Q: What does r2SCAN meta-GGA give for BaLu2PdO5 [P4/mbm, #127]?
A: The cell volume per atom is 13.3 Å^3/atom.

Q: What does DFT (PBE) give for CaAlF5 [Cm]?
A: The net magnetization is 0.00 μB/atom.

Task: estimate the r2SCAN meta-GGA result for AuGa [Pm-3m, #221].
Answer: net magnetization 0.00 μB/atom

Q: What does Slack's formula on r2SCAN's elastic constants give for Rb2LiAlF6 [Fm-3m, #225]?
A: The Slack-model lattice thermal conductivity κL at 300 K is 0.8 W/m-K.

Q: What does r2SCAN meta-GGA give for ScOsBe2B2 [Cmmm, #65] (spin-restricted)?
A: The bulk elastic modulus is 177 GPa.

Task: estimate the r2SCAN meta-GGA result for BaMo3O3N2 [Pmna].
Answer: ΔEf -1.67 eV atom⁻¹

Q: What does r2SCAN meta-GGA give for CoAlO3 [R3c, #161]?
A: The modulus of rigidity is 165.6 GPa.

Q: What does HSE06 hybrid DFT give for AlHTe [Pmn21, #31]?
A: The cell volume per atom is 27.9 Å^3/atom.

Q: What does r2SCAN meta-GGA give for RbSrAlF6 [F-43m, #216]?
A: The volumetric mass density is 4.15 g/cm³ and the cohesive energy per atom is 5.05 eV atom⁻¹.

Q: What does r2SCAN+rVV10 give for MgZn2BeTe4 [Pmn21]?
A: The ΔEf is -0.62 eV atom⁻¹.

Task: estimate the r2SCAN+U+rVV10 result for Rb2MnCl6 [Fm-3m].
Answer: cell volume per atom 25.8 Å^3/atom
Experiment gives it a volume of 26.45 Å³/atom (diffraction).

Q: What does DFT (PBE) give for CrBO3 [C2/c, #15]?
A: The ΔEf is -2.10 eV atom⁻¹.

Q: What does r2SCAN+rVV10 give for BaSbO2(OH)3 [P-1, #2]?
A: The bulk elastic modulus is 60 GPa.

Task: estimate the r2SCAN meta-GGA result for BaCaPb [Pnma, #62].
Answer: volumetric mass density 5.47 g/cm³, energy relative to competing phases -54 meV per atom and cohesive energy per atom 3.10 eV atom⁻¹

Q: What does r2SCAN+rVV10 give for RbAg2NbS4 [P1]?
A: The ΔEf is -0.83 eV atom⁻¹.

Task: estimate the r2SCANh result for CaZnOS [P63mc, #186].
Answer: calculated band-gap energy 4.07 eV
As measured, CaZnOS (P63mc) has a band gap of 3.7 eV (hexagonal).

Task: estimate the r2SCAN meta-GGA result for K2VO2(AsO4) [P21, #4].
Answer: modulus of rigidity 10.2 GPa and tensile modulus 26 GPa

Q: What does r2SCAN+rVV10 give for KMnBi [P4/nmm, #129]?
A: The volumetric mass density is 5.48 g/cm³, the energy relative to competing phases is -77 meV per atom and the cohesive energy per atom is 2.71 eV atom⁻¹.

Q: What does DFT (PBE) give for tetragonal YNbO4 [I41/a]?
A: The volumetric mass density is 5.37 g/cm³, the energy relative to competing phases is 2 meV per atom and the cohesive energy per atom is 7.11 eV atom⁻¹.
When it is measured, the density is 5.7 g/cm³ (fergusonite, tetragonal, natural mineral).

Q: What does r2SCAN+U give for KV2O4 [P21/m, #11]?
A: The modulus of volume elasticity is 82 GPa, the modulus of rigidity is 40 GPa and the tensile modulus is 103 GPa.

Task: estimate the DD-r2SCANH with spin-orbit coupling result for ordered In0.5Ga0.5Te [Cm, #8].
Answer: calculated band-gap energy 1.34 eV

Q: What does r2SCAN+rVV10 give for LiMnScSe3 [P6322, #182]?
A: The calculated smallest direct band-gap energy Eg,dir is 1.55 eV.

Task: estimate the r2SCAN+U+rVV10 result for TlNiO3 [R3].
Answer: volumetric mass density 9.65 g/cm³

Q: What does r2SCAN meta-GGA give for Pt5InAs [P4/mmm]?
A: The bulk elastic modulus is 210 GPa.

Task: estimate the r2SCAN meta-GGA result for Sm2Tc2O7 [Fd-3m] (remark: 4f moments left out).
Answer: net magnetization 0.00 μB/atom

Q: What does r2SCAN meta-GGA give for VZn3 [P4/mmm, #123]?
A: The volumetric mass density is 7.38 g/cm³, the energy relative to competing phases is -17 meV per atom, the cohesive energy per atom is 2.38 eV atom⁻¹ and the Fermi-level density of states is 0.40 per eV per atom.

Task: estimate the DFT (PBE) result for KNiTaS3 [Cmcm, #63].
Answer: volumetric mass density 5.17 g/cm³, energy relative to competing phases 5 meV per atom, cohesive energy per atom 4.82 eV atom⁻¹ and Fermi-level density of states 0.29 per eV per atom

Task: estimate the DFT (PBE) result for K3BO3 [Cmcm, #63].
Answer: net magnetization 0.00 μB/atom

Q: What does r2SCAN+rVV10 give for TlScTe2 [I4/mcm, #140]?
A: The volumetric mass density is 6.27 g/cm³ and the cohesive energy per atom is 3.80 eV atom⁻¹.

Q: What does r2SCAN+U give for Li4Ni3SnO8 [C2/m, #12]?
A: The cell volume per atom is 9.1 Å^3/atom.

Task: estimate the a learned potential, on a structure that the potential relaxed and DFT didn't result for LiTcGe2 [Fm-3m, #225].
Answer: mean atomic volume of the structure optimised with a machine-learned potential and not with DFT 14.12 Å^3/atom, energy of formation ΔEf from a machine-learned interatomic potential at the geometry optimized with that potential rather than DFT -0.037 eV atom⁻¹ and MLIP energy above competing phases (MLIP-relaxed structure, no DFT relaxation) 278 meV per atom

Q: What does the filling of voids (the only filling that fitted) give for Mg6MnO8 [Fm-3m, #225]?
A: The inserted Li per f.u. is 1.